DFT-r2SCAN run on BaScLiSSe2 in No. 63 finished: lattice parameter a = 4.093 angstrom, b-axis length = 13.77 angstrom, length of lattice vector c = 10.02 angstrom, density ρ = 4.462 g/cm^3, mean nearest-neighbour (NN) spacing = 2.579 angstrom, shortest S–neighbor distance in the first coordination shell = 2.360 angstrom
AM05 run on CuTe2 in No. 58 finished: calculated Eg = 0.00 eV [measured: CuTe2 (Pa-3): band gap = 0 eV (a metal, no gap)]
DFT-PBEsol run on Mg4ZnO5 in No. 166 finished: long-wavelength refractive index n∞ averaged over polarisation directions = 1.868, linear birefringence (e-ray index minus o-ray index) = -0.017
DFT-r2SCAN run on ZrTi2N3 in No. 187 finished: cell volume per atom = 10.4 Å^3/atom
DFT-PBEsol run on Sr2GaO3H in No. 107 finished: Debye temperature ΘD from the average sound velocity = 452.5 K
SCAN run on NaFeO6Cl in No. 149 (remark: doubtful: it includes the strain energy of another functional's geometry) finished: ΔHf = -0.58 eV/atom
DD-RSH-CAM run on Rb3TlCl4 in No. 139 finished: calculated smallest valence-to-conduction band gap at the same k-point = 6.546 eV
DFT (LDA) run on Ta3Nb3S4 in No. 38 (remark: doubtful) finished: DOS within ~0.4 eV of EF = 0.505 states/eV per atom
SG4 run on Ga2H2IBr3 in No. 156 (remark: doubtful: it includes the strain energy of another functional's geometry) finished: ΔHf = -0.08 eV/atom
r²SCAN+D3(BJ) run on Ti3Se4Te2 in No. 156 finished: density ρ = 5.585 g/cm^3, mean nearest-neighbour (NN) spacing = 2.591 angstrom, lattice parameter a = 3.607 angstrom, length of lattice vector c = 18.86 angstrom, average distance from the Ti site to its 6 nearest neighbors = 2.619 angstrom
DD-r²SCANH run on InAl3As2Sb2 in No. 160 finished: calculated smallest valence-to-conduction band gap at the same k-point = 1.273 eV
optB86b-vdW run on VMnAl2 in No. 216, uniaxially strained by -3% along [110], zero transverse strain finished: calculated Eg = 0.17 eV
DFT-r2SCAN run on SrInClBr2 in No. 11, under biaxial strain of -1.2% in the (001) plane finished: calculated smallest valence-to-conduction band gap at the same k-point = 3.258 eV
MACE-MPA-0 (machine-learned potential) run on LiBaSrO6I in R3 finished: ΔHf = -2.01 eV/atom
r²SCAN+D3(BJ) run on MgBr2 in No. 166 (remark: doubtful) finished: lattice thermal conductivity κL along c at room temperature = 0.851 W/m·K
DD-RSH-CAM run on Bi2STeCl2 in No. 156 finished: calculated smallest valence-to-conduction band gap at the same k-point = 1.890 eV
DFT-PBEsol run on CdGaSbS in No. 160, under biaxial strain of -2.4% in the (11-20) plane, other dimensions fixed (remark: doubtful: the gap is so narrow that the bands may be crossed or inverted) finished: calculated smallest valence-to-conduction band gap at the same k-point = 0.102 eV
r²SCAN+rVV10 run on CaZn3S2Se2 in No. 160 finished: CBM effective mass = 0.19 mₑ
DFT-r2SCAN run on Fr2K2Br3Cl in No. 6 (remark: doubtful) finished: hole effective mass mh* harmonically averaged over directions = 2.009 mₑ
WC run on TaV3Si2C2 in No. 156 finished: calculated Eg = 0.00 eV
r²SCAN+D3(BJ) run on In4Se3S in R3m, -1% biaxial strain in the (0001) plane finished: lattice parameter a = 3.945 angstrom, length of lattice vector c = 50.51 angstrom, density ρ = 5.328 g/cm^3, mean nearest-neighbour (NN) spacing = 2.604 angstrom, shortest S–neighbor distance in the first coordination shell = 2.540 angstrom, first-shell S bond distance (max.) = 2.540 angstrom
DFT (LDA) run on Föppl-structure LiO finished: cell volume per atom = 7.5 Å^3/atom [measured: volume = 8.47 Å³/atom (diffraction)]
DFT-PBEsol run on Mn2Fe3 in Fmmm finished: lowest Γ-point phonon frequency excluding acoustic modes (imaginary reported as negative) = -121.7 cm^-1
CHGNet 0.3.0 (machine-learned potential) run on La4AlGa3 in No. 8, under biaxial strain of +1% in the (001) plane (remark: doubtful: it relaxed to a cell whose proportions differ from the given one's by over 8%) finished: lowest Γ-point phonon frequency excluding acoustic modes (imaginary reported as negative) = 30.69 cm^-1
TM run on Cd3HgTe4 in No. 6 (remark: doubtful: it includes the strain energy of another functional's geometry) finished: ΔHf = -0.26 eV/atom
GLLB-SC run on Sr2MgTe3 in P-3m1 finished: calculated Eg = 3.37 eV
DFT-r2SCAN run on InGaSSe in No. 31 (remark: doubtful: it relaxed to a cell whose proportions differ from the given one's by over 8%) finished: ΔHf = -0.66 eV/atom
DFT-PBEsol run on Be2PN3 in No. 36, uniaxially strained by +1.5% along [001], zero transverse strain finished: lowest Γ-point phonon frequency excluding acoustic modes (imaginary reported as negative) = 313.6 cm^-1, orientationally averaged electronic relative permittivity εr,∞ = 4.698, long-wavelength refractive index n∞ averaged over polarisation directions = 2.168
PET-OMAD-S (machine-learned potential) run on Ca2Zn2SiGa in P-6m2 finished: elastic modulus C44 = 37.06 GPa, Hill-averaged Poisson ratio = 0.238, polycrystalline longitudinal elastic wave velocity vl = 4.565 km s⁻¹, speed of sound (shear waves, polycrystal) = 2.679 km s⁻¹, Debye temperature ΘD from the average sound velocity = 322.4 K
DFT-r2SCAN run on Ag2CoSn in No. 194, fixed Mg2CoSn cell (remark: doubtful) finished: lowest Γ-point phonon frequency excluding acoustic modes (imaginary reported as negative) = -100.5 cm^-1
DFT-HSE06 run on Ta5Rh in No. 123, under biaxial strain of +2% in the (001) plane finished: cell volume per atom = 17.6 Å^3/atom
DFT-HSE06 run on PtRhSi in No. 216 finished: calculated Eg = 0.00 eV